DFT results

formula, symmetry, system, theory, remark, result, experiment
Pd2CuAl intermetallic, I4/mmm, "(100) slab, 12.0 Å thick film", r²SCAN, -, surface energy 1.70 J/m², -
B-niobium(V) oxide, C2/c, "Li_Nb defect, on 1 of 8 sublattice sites", r²SCAN-L, -, computed widest gap near the Fermi level 1.675 eV; computed gap between filled and empty levels 0.598 eV, undoped Nb2O5 (phase not stated): band gap = 3.4 eV (approximate)
Zr2N, P-3m1, "(10-10) surface, 11.3 Å film", WC, -, density of states within about 0.2 eV of the Fermi level 1.117 states/eV per atom, -
B2 PtAl, Pm-3m, -, PET-OMat-S (machine-learned potential), -, shear modulus (Hill average) 31.22 GPa; Young's modulus (Hill average) 88.60 GPa; elastic constant C11 191.5 GPa; elastic constant C12 176.8 GPa; elastic constant C44 72.56 GPa; Poisson's ratio (Hill average) 0.419, -
Ag2TeI4, I4/m, "As_Te defect, on 1 of 4 sublattice sites", LDA (VWN), -, net spin moment of the cell 1 μB; largest spin moment on one atom 0.501 μB, -
CrB-type zirconium monosilicide (100) surface, -, 9.3 Å thick film, r²SCAN+D3(BJ)-ATM, -, work function 3.98 eV, -
HgCdOSe (100) surface, Pca2_1, 16.7 Å thick film, GAM, -, ionization energy 5.25 eV, -
calcium cobalt palladium germanide (CaCoPdGe2), I-4m2, -, GGA-PBEsol, -, magnetic moment 0.15 μB per atom, -
Sr3Pt4Zn4 intermetallic, I-42m, -, GGA-PBEsol, -, density of states within about 0.4 eV of the Fermi level 0.348 states/eV per atom, -
VIr8, I4/mmm, "(100) surface, 8.1 Å film", optB88-vdW, doubtful: it includes the strain energy of another functional's geometry, surface energy 3.25 J/m², -
Ba2ScZrO6, Fm-3m, "Ti substituting for Zr, 1 in 4", r²SCAN, -, spin polarisation near the Fermi level -54.92 %, -
hafnium zirconium cobalt arsenide (HfZrCoAs), P2_1/m, -, mBEEF, doubtful: it includes the strain energy of another functional's geometry, formation energy -0.83 eV per atom, -
MnSe (manganese selenide), P6_3mc, -, GGA-PBEsol, not the ground state, volume 24.8 Å³ per atom, volume = 24.70 Å³/atom (diffraction)
In3GaAs4, P-4m2, "Zn substituting for In (site 3 of 3), 1 in 12", r²SCAN, -, substitution energy 0.70 eV, -
YScInAl intermetallic, F-43m, "(110) slab, 5.0 Å thick film", v2-sregTM, -, work function 3.48 eV, -
FeCo4 intermetallic, R-3m, -, r²SCAN, -, computed band gap 0.00 eV, -
strontium zinc platinum oxide (Sr3ZnPtO6), R-3c, "Rh_Pt defect, on 1 of 4 sublattice sites", MACE-MPA-0 (machine-learned potential), -, substitution energy -0.34 eV, -
CuSiF6 (copper fluorosilicate), P-1, -, TASK, -, largest spin moment on one atom 0.831 μB, -
SrPdNiZn intermetallic, R3m, "Zn_Pd (q = 0) defect, 32-site supercell, all Δμ = 0 relative to the elemental phases", r²SCAN, -, formation energy 0.54 eV, -
EuI2 (europium(II) iodide), Pnma, "(001) slab, 8.2 Å thick film", GGA-PBEsol, -, largest spin moment on one atom 6.937 μB, -
FeIr2Ni8 intermetallic, C2/m, "(100) slab, 12.3 Å thick film", HISS, -, largest spin moment on one atom 3.334 μB, -
ordered CdSe0.5Te0.5 (100) surface, P4/nmm, 4.2 Å thick film, sX-LDA, -, computed smallest direct gap 1.049 eV, -
Nb6WRh intermetallic, Pm-3, -, r²SCAN, -, lattice constant a 5.182 Å, -
RhPt3Al4 intermetallic, R3, "Zn_Pt defect, on 1 of 12 sublattice sites", r²SCAN+SOC, doubtful: it includes the strain energy of another functional's geometry, substitution energy 1.19 eV, -
SnN2, Pa-3, -, GGA-PBEsol, -, formation energy 0.27 eV per atom, -
Sr2SbBr (11-20) surface, R-3m, 7.1 Å thick film, GGA-PBEsol, -, ionization energy 3.56 eV, -
SrS2O6 (strontium dithionate), -, "Cl_S defect in a sheet, dopant: Cl, 25%", LDA, -, computed gap between filled and empty levels 0.741 eV, -
InSeF, C2/m, "nanosheet, 1 monolayer", rev-vdW-DF2, -, electron affinity 4.59 eV, -
YZn2Ga2 intermetallic, P4/nmm, "(100) slab, 4.1 Å thick film", r²SCAN, -, computed band gap 0.00 eV, -
yttrium selenide (Y3Se2), P-3m1, -, rMS-RPBEl, -, density of states within about 0.4 eV of the Fermi level 0.696 states/eV per atom, -
Mn3CuIn4 intermetallic, I4/mmm, -, r²SCAN, not the ground state, computed band gap 0.00 eV, -
ordered CdS0.8Se0.2, I-4, -, r²SCAN+rVV10, -, electron effective mass 0.14 electron masses, -